| Formula | Space group | System | Method | Volume [Å³ per atom] | measured |
|---|---|---|---|---|---|
| TiTaCo8Cu2 | R3m | - | EAM (force field) | 13 | - |
| tetragonal Fe2CoNi | I-4m2 | +2.4% uniaxial strain along [110] | PET-OMat-S (machine-learned potential) | 11 | - |
| tetragonal ordered AlAs0.5Sb0.5 | P-4m2 | - | SevenNet-l3i5 (machine-learned potential) | 27 | - |
| trigonal TaSi5C6 | P3m1 | - | PBE | 11 | - |
| monoclinic Sn2HfGeN4 | Cm | +0.75% uniaxial strain along [100] | PBE | 16 | - |
| trigonal ordered Ge0.625Si0.375 | P3m1 | -3.6% uniaxial strain along [0001] | PET-OMat-S (machine-learned potential) | 22 | - |
| tetragonal Ti4NiP | P4/mcc | -1.5% biaxial strain in the (100) plane | PBEsol | 14 | - |
| trigonal VTa2C3 | P-3m1 | - | PBE | 11 | - |
| orthorhombic PtSn4 | Ccce | - | r2SCAN | 24 | volume 23.39 Å³/atom (diffraction) |
| La3FeAl2O9 | Cmmm | +1.5% biaxial strain in the (001) plane | PBEsol | 11 | - |
| tetragonal SrCdSi3 | I4mm | - | PBE+D3 | 21 | - |
| hexagonal HfMoN2 | P-6m2 | - | PET-MAD-S 1.6 (machine-learned potential) | 11 | - |
| MoCr2BiO8 | C2/m | - | PBE+U | 13 | - |
| zinc-blende CdS | F-43m | - | PBEsol | 25 | volume 24.81 Å³/atom (diffraction) |
| trigonal SrAl2SnO6 | P-3m1 | - | PBE | 12 | - |
| Hf3ZrS8 | C2/m | +1.6% uniaxial strain along [001] | PBE+D3(BJ) | 22 | - |
| tetragonal Sr2SnPbO6 | I4/m | - | LDA | 14 | - |
| trigonal Sn5SiGe6 | P3m1 | -3% biaxial strain in the (11-20) plane | PBEsol | 26 | - |
| Zn2SiO4 | Pbam | - | rigid-ion Morse (force field) | 9 | Zn2SiO4 (R-3): volume 12.42 Å³/atom (diffraction) |
| trigonal HfSi3C2Ge2 | P3m1 | - | PBE | 15 | - |
| tetragonal Ni4AgCuSn2 | P4/mmm | +1% uniaxial strain along [100] | PBEsol | 13 | - |
| tetragonal PbAl2ZrO6 | P4/mmm | - | r2SCAN | 10 | - |
| Ta2O5 | Cmmm | started as Cmmm | MACE-MPA-0 (machine-learned potential) | 14 | Ta2O5 (Pmmm): volume 12.73 Å³/atom (diffraction) |
| tetragonal BaSr2Nb3O9 | P4/mmm | - | PBE | 14 | - |